First-principles data

When C$_{18}$H$_{12}$N$_{2}$Se$_{2}$ (#2) is calculated with HSE06+D3(BJ) (remark: doubtful: it relaxed to a cell whose proportions differ from the given one's by over 8%), the calculated band gap E$_{g}$ is 0.58 eV.

We ran HSE06 on SrMg$_{2}$Au$_{2}$In$_{2}$ (#166) and found that its calculated band gap E$_{g}$ is 0.00 eV.

We ran HSE06 on Ti$_{3}$C (#62) and found that its calculated band gap E$_{g}$ is 0.00 eV.

We ran r2SCAN on Cd$_{3}$Zn$_{5}$S$_{6}$Te$_{2}$ (#156) ((0001) plane strained biaxially by -0.8%) and found that its calculated band gap E$_{g}$ is 0.68 eV.

We ran HSE12 on ZrSc$_{2}$Pt$_{3}$Hg$_{3}$ (#38) and found that its calculated band gap E$_{g}$ is 0.00 eV.

We ran r2SCAN on Pb2SSe (I41/amd) and found that its calculated band gap E$_{g}$ is 0.67 eV. In experiments on PbS0.5Se0.5 (alloy, Fm-3m), the band gap is 0.33 eV (300 K).

When C11b Cr2Al (I4/mmm) is calculated with GW (G0W0@PBEsol), the calculated band gap E$_{g}$ is 0.00 eV.

We ran HSE06 on Ni6AgAl2 (Fmmm) (on the lattice of Pd6AgAl2) and found that its calculated band gap E$_{g}$ is 0.00 eV.

When Ba$_{2}$Mg$_{6}$Si$_{2}$Ge (#8) is calculated with r2SCAN-L, the calculated band gap E$_{g}$ is 0.00 eV.

When Ge$_{2}$Sn$_{3}$S$_{6}$Se$_{4}$ (#156) is calculated with HSE06+D3(BJ), the calculated band gap E$_{g}$ is 0.85 eV.

We ran N12-SX on AlGeTe$_{3}$ (#162) and found that its calculated band gap E$_{g}$ is 1.71 eV.

When In3Ga3P5As (P3m1) (-1% uniaxial strain along [1-100]) is calculated with HSE06@PBE, the calculated band gap E$_{g}$ is 1.31 eV.